Computed values

According to PBE+D3, the (0001) facet of A-type La$_{2}$O$_{3}$ (slab thickness = 12.1 Å) has an E$_{vac}$ − E$_{VBM}$ of 5.49 eV.
At the HSE level, the (1 1 0) facet of AlAs (slab thickness = 8.1 Å) shows an E$_{vac}$ − E$_{VBM}$ of 5.85 eV. Experiment gives AlAs (F-43m) an ionisation energy of 6 eV.
According to r²SCAN, the (1 0 0) facet of PNbS$_{4}$ (I$\bar{4}$) (slab thickness = 5.6 Å) (remark: doubtful: the cells may differ in a second way, such as a distortion that only some of them made, so their differences needn't come from the stated change) has an E$_{vac}$ − E$_{VBM}$ of 6.32 eV.
At the PBE0@PBE level, the (010) surface of SnSiO4 (Cmmm) (12.9 Å film) shows an E$_{vac}$ − E$_{VBM}$ of 9.00 eV.
According to r2SCAN+D3(BJ), a sheet of 2H-WS$_{2}$ (P6$_{3}$/mmc) (layer count 1) has an E$_{vac}$ − E$_{VBM}$ of 5.89 eV. Experimentally, WS2 (R3m) has an ionisation energy of 5.74 eV (film, 1 layer).
According to GGA-PBEsol, the (1 0 0) facet of Sr$_{2}$TiSnO$_{6}$ (I4/m) (slab thickness = 5.6 Å) has an E$_{vac}$ − E$_{VBM}$ of 5.52 eV.
At the GGA-PBE level, the (1 1 0) facet of theta-Al$_{2}$O$_{3}$ (slab thickness = 11.4 Å) shows an E$_{vac}$ − E$_{VBM}$ of 6.42 eV.
At the vdW-DF2 level, the (1 0 0) facet of SrZnPF (P4/nmm) (slab thickness = 8.1 Å) shows an E$_{vac}$ − E$_{VBM}$ of 3.73 eV.
According to vdW-DF-C09, the (0 0 1) facet of rutile HfO$_{2}$ (slab thickness = 4.9 Å) has an E$_{vac}$ − E$_{VBM}$ of 4.63 eV.
According to GGA-PBEsol, the (0 1 0) facet of Ge$_{2}$ScSbTe$_{5}$ (Cm) (slab thickness = 5.9 Å) has an E$_{vac}$ − E$_{VBM}$ of 4.66 eV.
According to PBE+D3(BJ), a sheet of MoSeTe (R3m) (2-layer) (remark: doubtful) has an E$_{vac}$ − E$_{VBM}$ of 4.14 eV.
According to HSE, the (1 0 0) facet of ZrTiO$_{4}$ (I$\bar{4}$m2) (slab thickness = 5.8 Å) has an E$_{vac}$ − E$_{VBM}$ of 7.66 eV.